DFT-PBE predicts that RuNiSi₂ in No. 123 (at 6 GPa) has a wavenumber of the lowest-lying optical phonon at the Brillouin zone centre (negative if imaginary) of 136.6 cm^-1. DFT-PBE predicts that MgGeN₂ in No. 156 has an atomic volume of 12.3 A^3/atom. DFT-PBEsol gives La₂CdMoO₆ in No. 148 (-3% biaxial strain in the (0001) plane, other dimensions held) a calculated band-gap energy of 0.00 eV. rigid-ion Morse (force field) predicts that Cu₂O in No. 224 (+3% uniaxial strain along [111], other dimensions held) has a wavenumber of the lowest-lying optical phonon at the Brillouin zone centre (negative if imaginary) of 46.37 cm^-1. PW91 gives rock-salt InN in Fm-3m (remark: without LO-TO splitting) an ω_max(Γ) of 251 cm^-1. As measured, InN (F-43m) has a highest zone-centre phonon of 457 cm⁻¹ (film, Raman scattering). PET-MAD-S 1.6 (machine-learned potential) gives In3GaP4 in Pmm2 an atomic volume of 24.3 A^3/atom. DFT-PBE gives GaAl₂P₃ in No. 119 (remark: doubtful) an electron band mass of 0.35 m_e. GW (G₀W₀@PBE) predicts that cubic HfO2 in Fm-3m has a calculated band-gap energy of 5.29 eV. Experiment gives HfO2 (monoclinic, P21/c) a band gap of 5.8 eV. DFT-PBE predicts that SrTaNb₂O₆ in No. 38 (remark: doubtful) has a DOS near EF (about ±0.2 eV) of 0.312 states/eV per atom. GLLB-SC predicts that cubic Na₃SbS₄ (at 1 GPa) has an electron band mass of 1.02 m_e. r2SCAN+rVV10 gives a 2D slab of CoBr₂ (remark: not the ground state; doubtful) an ionization potential (IP) of 6.64 eV. DFT-PBE gives SrCoSO₂ in No. 123 a DOS near EF (about ±0.4 eV) of 0.729 states/eV per atom and a largest local magnetic moment (spin contribution) of 1.951 μB.